crystal & symmetry & system & method & remark & volume [Å³ per atom] & experiment \\
\hline
YCrF6 (yttrium chromium fluoride) & Fm-3m, cubic & - & r²SCAN & - & 16.9 & - \\
Ga6Sb3SeS2 & C2/m, monoclinic & - & PET-OMAD-S (machine-learned potential) & - & 20.8 & - \\
PtPd2In & P4/mmm & - & r²SCAN & - & 16.1 & - \\
Pt2Fe7 & P-31m & - & HSEsol & doubtful: the cells may be in different spin or electronic states, so their differences needn't come from the stated change & 13.0 & - \\
Y4In3GaSe2 (yttrium indium gallium selenide) & Pm, monoclinic & uniaxial strain ε = +0.8% along [010] & r²SCAN & - & 25.2 & - \\
CuBiSeO & P4/nmm, tetragonal & at 6 GPa & PBEsol & - & 15.9 & - \\
PdAl4Si (palladium aluminum silicide) & R-3m, rhombohedral & - & OFR2 & - & 17.4 & - \\
α-dilithium oxide & - & - & HSE06 & - & 7.9 & volume = 8.18 Å³/atom (diffraction) \\
Ti2NbZn & I4/mmm & - & r2SCAN+SOC & - & 16.4 & - \\
intermetallic Co3RhFe2Ga2 & Fmmm, orthorhombic & - & r2SCAN+rVV10 & - & 12.0 & - \\
SrCa2TeSe2 & Cm & - & r²SCAN & - & 29.8 & - \\
Sb2AsS2 & C2/m, monoclinic & at 2 GPa & LDA & - & 22.0 & Sb2AsS2 (C2/m) at ambient pressure: volume = 24.04 Å³/atom (diffraction) \\